Computed values

formula; space group; system; functional; result; measured
cubic O₂Ti; Fm3̄m, no. 225; -; DFT (PBE); atomic volume 9.4 Å3/atom; O2Ti (P42/mnm): volume = 10.41 Å³/atom (diffraction)
Au₂PbS₃; Cc, no. 9; under uniaxial strain of +1% in the [010] direction; PBE+D3; calculated energy band gap 0.36 eV; -
GeSSe; P1; -; HSE03; calculated energy band gap 2.17 eV; -
O₆Pb₂SnTi; Fm3̄m, no. 225; -; HSE06 hybrid DFT; calculated smallest direct gap 4.120 eV; -